Calculated properties

Q: What does r²SCAN+D3 give for cubic perovskite KMnF3 (Pm-3m)?
A: The shear modulus (isotropic average) is 31.6 GPa, the E (polycrystalline average) is 82.5 GPa, the ν (polycrystalline) is 0.307, the elastic modulus C11 is 130 GPa, the elastic modulus C12 is 42.0 GPa and the elastic modulus C13 is 42.0 GPa.
Measurements on it find a shear modulus of 30.96 GPa (perovskite, single crystal, 298 K, Hill average of single-crystal constants, ultrasonic pulse), a Poisson's ratio of 0.294 (perovskite, single crystal, 298 K, Hill average of single-crystal constants, ultrasonic pulse), a C11 of 114.6 GPa (cubic, single crystal, Brillouin scattering) and a C12 of 39.7 GPa (perovskite, 293 K, sound velocity).

Task: estimate the revPBE result for iron oxychloride (No. 59) (remark: it relaxed far from the starting structure).
Answer: computed VBM–CBM gap 0.46 eV
Measurements on it find a band gap of 1.9 eV.

Q: What does optB88-vdW give for FeCr2O4 (Fd-3m)?
A: The net magnetic moment μ is 0.14 μB per atom.
In experiments on it, the saturation moment per atom is 0.12 μB (spinel, 4.2 K, at 10 kOe).

Task: estimate the HSE06+D3 result for orthorhombic bismuth tantalate.
Answer: formation energy per atom -2.27 eV/atom

Task: estimate the r²SCAN result for Bi2Ga4O9 (Pbam).
Answer: binding energy per atom relative to free atoms 4.61 eV/atom

Q: What does AM05 give for Cd4As2Br3 (No. 205)?
A: The lattice parameter along the a axis is 12.731 angstrom.
Experiment gives it a = 12.625 Å (150 K, diffraction).

Q: What does RPBE give for silver orthoperiodate (No. 167)?
A: The mean atomic volume is 15.2 Å^3/atom.
In the lab, it shows a volume of 13.63 Å³/atom (diffraction).

Q: What does r²SCAN give for calcium carbide (No. 139)?
A: The mean atomic volume is 16.1 Å^3/atom.
In experiments on CaC2 (P-1), the volume is 16.32 Å³/atom (diffraction).